DFT results

CoPd2Mn (I4/mmm, no. 139) / HSE06 hybrid DFT (remark: doubtful: it includes the strain energy of another functional's geometry) / ΔEf -0.44 eV per atom
Bi2SeTe2 (R3m, no. 160) / DFT-LDA (remark: doubtful: it includes the strain energy of another functional's geometry) / ΔEf -0.26 eV per atom [measured: Bi2SeTe2 (R-3m): formation enthalpy = -102 kJ/mol (at 298 K, by electromotive force measurements)]
Cu2MgF8 (I422, no. 97) / PET-MAD-S 1.6 (machine-learned potential) / ΔEf -2.11 eV per atom
Ga2Ni12VTa (I4/mmm, no. 139) / DFT (PBEsol) / ΔEf -0.36 eV per atom
PbPt10Si (Pmmm, no. 47) / PET-MAD-S 1.6 (machine-learned potential) / ΔEf -0.14 eV per atom
Pd3Fe8Mn (Pmmm, no. 47) / DFT-LDA (remark: doubtful: it includes the strain energy of another functional's geometry) / ΔEf 0.21 eV per atom
SnGaMg5Ca (C2/c, no. 15) / PET-MAD-S 1.6 (machine-learned potential) / ΔEf -0.25 eV per atom
Co2Sc (Fd-3m, no. 227), FM / DFT (PBEsol) / ΔEf -0.37 eV per atom [measured: Co2Sc (Fd-3m): formation enthalpy = -97.49 kJ/mol (powder, direct synthesis calorimetry)]
FeLuSr2O6 (Fm-3m, no. 225) / DFT (PBEsol) (remark: not the ground state) / ΔEf -2.53 eV per atom
HgAu2SiSe4 (Pmn2_1, no. 31) / DFT (PBEsol) / ΔEf -0.13 eV per atom
Co5Pt2 (C2/m) / PET-OMat-S (machine-learned potential) / ΔEf -0.06 eV per atom
Cu3Bi2YO6 (C2/m, no. 12) / DFT (PBEsol) / ΔEf -1.41 eV per atom